First-principles data

| Compound | Symmetry | Case | Method | Remark | Result | measured |
|---|---|---|---|---|---|---|
| In2Sn3S7 | P21/m | neutral S vacancy (site 2 of 7), 48-atom cell, from the pure elements | r2SCAN+SOC | doubtful: it includes the strain energy of another functional's geometry | energy of formation 1.71 eV | - |
| orthorhombic HgP₂ | Pna2₁ | - | HSE | - | unit-cell edge length a 9.861 Å; unit-cell edge length b 5.432 Å; c 5.161 Å; theoretical density 6.308 g/cc; avg. NN distance r_NN 2.287 Å; min. internuclear distance 2.174 Å | - |
| SrIn2O4 | Fd-3m | S substituting for O, 1 in 16 | AM05 | - | calculated widest gap in the density of states around E_F 1.563 eV; calculated ε(lowest unoccupied) − ε(highest occupied) 1.563 eV | undoped SrIn2O4 (orthorhombic, Pnma): band gap 3.67 eV (powder, diffuse reflectance) |
| tetragonal AuPtTi(110) slab | I4mm | 11.8 Å film | PET-MAD-S 1.6 (machine-learned potential) | - | surface energy γ 1.48 J/m² | - |
| monoclinic GaNbO₄ | C2/m | - | r²SCAN | - | mean atomic volume 12.5 Å3/atom | GaNbO4 (C2): volume 12.59 Å³/atom (diffraction) |
| monoclinic Cd₄SSe₂Te₂Zn | C2 | - | PET-MAD-S 1.6 (machine-learned potential) | - | heat of formation -0.69 eV atom⁻¹ | - |
| hexagonal Sb₃SeZr₅ | P6₃/mcm | point defect S_Se, 1 in 4 | GGA-PBEsol | - | density of states within about 0.4 eV of the Fermi energy 0.568 states/eV per atom | - |
| HP3-S₂Si | - | - | r²SCAN | - | mean atomic volume 22.3 Å3/atom | volume 21.34 Å³/atom (diffraction) |
| CuAl7 | P4/mmm | Li substituting for Cu, 1 in 4 | r²SCAN | - | unit-cell edge length a 3.954 Å; c 7.904 Å; average bond length at the dopant site (12 nearest neighbors) 2.789 Å; change in average atomic volume 1.074 % | - |
| orthorhombic Al₂CoO₈Te | Cmmm | neutral point defect Co_Al, 24-atom cell | GGA-PBEsol | - | density of states within about 0.4 eV of the Fermi energy 0.274 states/eV per atom; spin polarization near the Fermi level -35.88 %; total magnetization of the cell 2.001 μB; largest local spin magnetic moment μ_spin 0.529 μB | - |
| monoclinic Pt₃Se₁₀Ti₂ | C2/m | freestanding sheet, 2 layers | DFT-LDA | - | ionisation energy 5.42 eV | - |
| monoclinic O₄WZn(001) slab | P2₁/c | 5.1 Å film | r²SCAN | - | calculated smallest direct gap 3.279 eV | - |
| cubic Cl₆Cs₂Se | Fm3̄m | - | PET-OMat-S (machine-learned potential) | - | mean atomic volume 33.6 Å3/atom | volume 30.00 Å³/atom (diffraction) |
| Ag4CuAuV2Te8 | I-4m2 | - | BEEF-vdW | - | lowest photon energy hν with α ≥ 10 μm⁻¹ 1.153 eV; optical reflectivity at a wavelength of 589 nm 31.05 %; index of refraction n for 589 nm light 2.688; extinction coefficient at 589 nm 1.411; index of refraction n for 193 nm light 1.886; extinction coefficient at 193 nm 1.867 | - |
| Ti8Co5Ir3 | I4/mmm | - | vdW-DF-cx | - | density of states within about 0.4 eV of the Fermi energy 1.031 states/eV per atom; spin polarization near the Fermi level 16.06 %; largest local spin magnetic moment μ_spin 1.161 μB | - |
| Ba4Pd3 | I-43d | - | GGA-PBEsol | - | density of states within about 0.4 eV of the Fermi energy 0.545 states/eV per atom | - |
| tetragonal AlBaGaTe₄(100) slab | P4/nbm | 16.8 Å film | HSE | - | E_vac − E_CBM 3.88 eV | - |
| tetragonal AuHf₂Ta | P4/mmm | - | GGA-PBEsol | - | calculated band-gap energy 0.00 eV | - |
| tetragonal LaSb | P4/mmm | - | r²SCAN | - | heat of formation -1.22 eV atom⁻¹ | LaSb (Fm-3m): formation enthalpy -261.1 kJ/mol (300 K, direct-reaction isoperibol calorimetry) |
| rhombohedral CGe₃Si₃Sn | R3m | - | GGA-PBEsol | - | heat of formation 0.21 eV atom⁻¹ | - |
| tetragonal GaMoO₄(110) slab | I4₁md | 9.2 Å film | HSE | - | net magnetic moment μ 0.17 Bohr magnetons per atom | - |
| A15 PdV₃ | Pm3̄n | point defect Sn_V, 1 in 24 | GGA-PBEsol | - | density of states within about 0.4 eV of the Fermi energy 1.238 states/eV per atom | - |
| BaAu2GeS2Se2 | P21212 | - | SCAN | - | calculated band-gap energy 1.01 eV | - |
| BiGaO3 | Pmc21 | - | r2SCAN+rVV10 | - | electron effective mass 0.41 m_0 | - |
| AsO₅Ta | - | (100) thin film, about 10 Å thick (on the ordered crystal's own axes), with Se for the outermost O | MS0 | - | ionisation energy 5.65 eV | - |
| CrB-type LaGa | Cmcm | (100) surface, 6.7 Å film | HSE | doubtful: it includes the strain energy of another functional's geometry | surface energy γ 1.11 J/m² | - |
| B1 CTa(001) slab | - | 6.7 Å film | r²SCAN | - | work function Φ 3.48 eV | work function 4.3 eV ((001) face, experiment quoted from Aizawa) |
| SrAg6In4 | P3 | - | HSE | - | density of states within about 0.4 eV of the Fermi energy 0.342 states/eV per atom | - |
| orthorhombic Mo₅Ta₂Ti | Fmmm | - | r²SCAN | doubtful: the k-mesh, or the interpolation on it, may be too coarse | unit-cell edge length a 6.374 Å; unit-cell edge length b 6.375 Å; c 12.70 Å | - |
| tetragonal GaIn₂Te₃(100) slab | I4/mmm | 4.3 Å film | GGA-PBEsol | - | surface energy γ 0.28 J/m² | - |
| trigonal Al₄CuNi | P3̄m1 | neutral point defect Va_Cu, 24-atom cell, from the pure elements | HSE | doubtful: it includes the strain energy of another functional's geometry | energy of formation 0.99 eV | - |
| monoclinic Hf₄N₇Zr₃ | C2/m | neutral point defect Zr_Hf (site 2 of 2), 42-atom cell | r²SCAN | - | mean radial shift ⟨Δr⟩ of the defect's first neighbours (negative if inward) 0.038 Å; largest displacement of a host atom 0.039 Å | - |